Simulation summary

tetragonal BaPRu(101) surface (space group P4/nmm), 14.9 Å film / PBEsol+DMFT / calculated energy band gap 0.00 eV
VW (space group Imma), (001) surface, 4.3 Å film / PBEsol+DMFT / calculated energy band gap 0.00 eV
monoclinic Ag2Si4Y3(010) surface (space group C2/m), 6.3 Å film / HSE12s+SOC / calculated energy band gap 0.00 eV
rhombohedral PdRh2Ru(11-20) surface (space group R-3m), 4.0 Å film / HSE06 hybrid DFT / calculated energy band gap 0.00 eV
orthorhombic CNaNpO5(100) surface (space group Pmn21), 4.9 Å film / HSE06 hybrid DFT / calculated energy band gap 3.58 eV
monoclinic Br6Ca2Mn (space group C2/m), atomically thin sheet, 1 layer / SCAN / calculated energy band gap 3.10 eV
cubic BaInSr(110) surface (space group F-43m), 11.5 Å film / r2SCAN+SOC / calculated energy band gap 0.00 eV
trigonal Cs2O6PdTe(11-20) surface (space group P-3m1), 12.8 Å film / HSE12s / calculated energy band gap 3.69 eV
orthorhombic Ge2YZn2 (space group Cmcm) / mBEEF / calculated energy band gap 0.00 eV
tetragonal Pb2SSe(001) surface (space group I41/amd), 9.0 Å film / EV93 / calculated energy band gap 1.02 eV [experiment: bulk PbS0.5Se0.5 (alloy, Fm-3m): band gap 0.33 eV (300 K)]
cubic HfIrSn(110) surface (space group F-43m), 11.1 Å film / mBEEF / calculated energy band gap 0.00 eV
Sb5Sc4Ti, (001)-oriented film, about 14 Å thick ({100} on the underlying cubic axes), with Zr for the outermost Sc / v2-sregTM / calculated energy band gap 0.00 eV
cubic GeS3Sr (space group Pm-3m) / HSE06 hybrid DFT / calculated energy band gap 0.00 eV
rhombohedral AlMo4Nb2Ti(10-10) surface (space group R-3m), 6.5 Å film / DFT (PBEsol) / calculated energy band gap 0.00 eV
orthorhombic K2PdS2(100) surface (space group Pbam), 13.6 Å film / HSE06 hybrid DFT / calculated energy band gap 1.52 eV
cubic PbSiO3 (lead metasilicate) (space group Pm-3m) / vdW-DF / calculated energy band gap 0.99 eV
trirutile nickel tantalate(100) surface, 9.5 Å film / HSE06 hybrid DFT (remark: doubtful) / calculated energy band gap 4.17 eV
tetragonal CaFeMnSi2(100) surface (space group I-4m2), 7.7 Å film / HISS / calculated energy band gap 0.00 eV
Co2NiSi3, (11-20)-oriented film, about 8 Å thick ({110} on the underlying cubic axes), with Pd for the outermost Co / HSE03+SOC / calculated energy band gap 0.00 eV
tetragonal Ga2HfY2 (space group P4/mbm) / HSE06 hybrid DFT / calculated energy band gap 0.00 eV
trigonal CN2NbTa2 (space group P3m1) / HSE06 hybrid DFT / calculated energy band gap 0.00 eV
hexagonal CsMo3S3(0001) surface (space group P63/m), 6.6 Å film / r2SCAN meta-GGA / calculated energy band gap 0.00 eV
tetragonal Al2RhTa(110) surface (space group P4/mmm), 8.3 Å film / HSE06 hybrid DFT / calculated energy band gap 0.00 eV
Ca2AsH (space group P4/nmm), (100) surface, 8.7 Å film / HSE06 hybrid DFT / calculated energy band gap 1.97 eV
monoclinic Hf2S10SnZr2 (space group C2/m) / rVV10 / calculated energy band gap 0.48 eV
ceria (CeO2) (space group Fm-3m) / mTASK / calculated energy band gap 2.61 eV [experiment: band gap 3.2 eV (fluorite, single crystal, UV-visible absorption)]
TiRu2Ni3Al4, (110) film, about 8 Å thick, with Pt for the outermost Al / r2SCAN meta-GGA / calculated energy band gap 0.00 eV
B2 NiAl (space group Pm-3m) / HSE03 / calculated energy band gap 0.00 eV [experiment: band gap 0 eV (CsCl structure, metallic, no gap)]
trigonal AlCuW (space group P3112) / HSE06 hybrid DFT / calculated energy band gap 0.00 eV
hexagonal CuNb2Zn3(10-10) surface (space group P63/mmc), 13.0 Å film / BEEF-vdW / calculated energy band gap 0.00 eV
monoclinic CdGa2SrZn (space group C2) / r2SCAN meta-GGA / calculated energy band gap 0.00 eV
monoclinic Cd2Rb2SSe2 (space group C2/m) / r2SCAN meta-GGA / calculated energy band gap 1.75 eV